{"formula": "PbSi4CGe4", "sg": "Imm2", "xc": "DFT-PBE", "volume per atom [A^3/atom]": 21.2}
{"formula": "Mn2OSe", "sg": "R-3m", "xc": "DFT-PBEsol", "volume per atom [A^3/atom]": 13.2}
{"formula": "PtNiGeSi", "sg": "Pm", "xc": "PET-OMat-S (machine-learned potential)", "volume per atom [A^3/atom]": 14.2}
{"formula": "Zn2Sn3O8", "sg": "P6_3mc", "case": "(0001)-plane biaxial strain: -2%", "xc": "rigid-ion Morse (force field)", "volume per atom [A^3/atom]": 11.8}
{"formula": "WS3", "sg": "Pm-3m", "case": "(111)-plane biaxial strain: +1.2%", "xc": "PET-OMAD-S (machine-learned potential)", "volume per atom [A^3/atom]": 25.2}
{"formula": "rock salt TaN", "xc": "DFT-PBE", "volume per atom [A^3/atom]": 10.8, "measured": "TaN (P6/mmm): volume = 11.28 Å³/atom (diffraction)"}
{"formula": "ordered SnS0.5Se0.25Te0.25", "sg": "Pm", "case": "(001)-plane biaxial strain: -1.5%", "xc": "DFT (LDA)", "volume per atom [A^3/atom]": 25.3}
{"formula": "Cd2BiPTe6", "sg": "P31m", "xc": "DFT-PBE", "volume per atom [A^3/atom]": 31.7}